r2SCAN run on La3FeO (Pm-3m) finished: computed band gap = 0.00 eV
r2SCAN+U run on Mn2CsO4 (I-4) finished: computed band gap = 0.80 eV
HSE06 run on MnK2O2 (Ibam) finished: computed band gap = 2.50 eV
HSEsol run on KLiTe (P4/nmm) finished: computed band gap = 3.30 eV
r2SCAN+U+rVV10 run on K2LiFeCl6 (P21/c) finished: computed band gap = 2.31 eV
r2SCAN+rVV10 run on GeP (I4mm) finished: computed band gap = 0.00 eV [measured: GeP (C2/m): band gap 0.9 eV]
HSE06 run on Ca3V2O8 (C2/m) finished: computed band gap = 5.09 eV [measured: Ca3V2O8 (R3c): band gap 3.55 eV (powder, UV-vis diffuse reflectance)]
r2SCAN run on DyLi7S5 (P2/m) (remark: 4f levels left out) finished: computed band gap = 2.92 eV
HSE06 run on PtCs2H4 (I4/mmm) finished: computed band gap = 3.51 eV
r2SCAN+rVV10 run on α-PbO2-type calcium dichloride finished: computed band gap = 6.15 eV [measured: CaCl2 (Pnnm): band gap 10.5 eV (single crystal, XPS and quantum yield)]
r2SCAN run on MnTiO4 (I41/a) finished: computed band gap = 1.34 eV
HSE06 run on K2Si2O5 (I213) finished: computed band gap = 5.67 eV
HSE06 run on Au3SI (R3m) finished: computed band gap = 3.25 eV
HSE06 run on BaKSeF (P4/nmm) finished: computed band gap = 3.29 eV
HSE06 run on Be3ZnO4 (Pmn21) finished: computed band gap = 6.38 eV
HSE06 run on CuLiO2 (C2/m) finished: computed band gap = 2.41 eV
r2SCAN run on NbBr4 (niobium(IV) bromide) (C2/m) finished: computed band gap = 1.11 eV
HSE06 run on Rb2MgBeF6 (Fm-3m) finished: computed band gap = 9.76 eV
HSE06 run on Pb2RbBr5 (I4/mcm) finished: computed band gap = 3.82 eV [measured: optical gap 3.47 eV (polarized optical absorption edge)]
HSE06 run on Lu2SbSe2I5 (Pm) finished: computed band gap = 1.68 eV
r2SCAN run on ZnFe3Mn4C2 (R-3m) finished: computed band gap = 0.00 eV
HSE06 run on Sb2O2S (Pmmn) finished: computed band gap = 3.20 eV
HSE06 run on TlCsO2 (R-3m) finished: computed band gap = 2.16 eV
PBE run on In4Pt4La3 (Immm) finished: computed band gap = 0.00 eV
TASK run on cubic perovskite strontium metagermanate finished: computed band gap = 1.76 eV [measured: band gap 2.7 eV (cubic perovskite)]
HSE06 run on FeBaF4 (Cmc21) finished: computed band gap = 4.08 eV
r2SCAN+D4 run on NH4IO3 (R3) finished: computed band gap = 3.11 eV
HSE06 run on AlTlSi2S6 (I4/mcm) finished: computed band gap = 3.30 eV
HSE06 run on half-Heusler SnInLi finished: computed band gap = 0.16 eV
HSE06 run on PtPb2TeO6 (R3) finished: computed band gap = 0.81 eV
HSE06 run on SrO (strontium monoxide) (P63/mmc) finished: computed band gap = 4.53 eV [measured: SrO (Fm-3m): band gap 5.7 eV]
HSE06 run on CsNaCu2Se2 (P-3m1) finished: computed band gap = 1.28 eV